Calculated properties

When unstrained Ti2Sn (P63/mmc) is measured, the volume is 17.81 Å³/atom (diffraction). When Ti2Sn (P63/mmc) (+1.2% biaxial strain in the (10-10) plane) is calculated with N12, the volume is 18.0 Å³ per atom.
When In₆AlSb₇ (#160) (-1.5% [11̄00] uniaxial strain) is calculated with DFT (PBEsol), the volume is 33.7 Å³ per atom.
When Rb₂CuAuCl₂Br₄ (#139) (P = 1.5 GPa) is calculated with hybrid DFT (HSE06) (remark: doubtful: two programs disagree under PBEsol), the computed band gap is 0.95 eV.
We ran vdW-DF2 on MnN₂Se₂ (#164) (+1.5% isotropic strain within the (0001) plane) and found that its density of states within about 0.2 eV of the Fermi level is 0.237 states/eV per atom, its spin polarisation near the Fermi level is -52.62 % and its largest spin moment on one atom is 2.887 μB.
We ran PET-MAD-S 1.6 (machine-learned potential) on TaPd₂Au (#166) and found that its volume is 16.4 Å³ per atom.
We ran HSE03 on Ir₂Ga₅ (#15) (-3% [010] uniaxial strain) and found that its density of states within about 0.4 eV of the Fermi level is 0.147 states/eV per atom, its energy relative to the unstrained cell is 9.200 meV/atom and its uniaxial stress, positive in tension is -6.102 GPa.
We ran SG4 on Ag₅Al₃ (#12) and found that its density of states within about 0.2 eV of the Fermi level is 0.259 states/eV per atom.
We ran revTPSS on Fe₃Co₂Pd (#164) and found that its net magnetic moment is 2.12 μB per atom.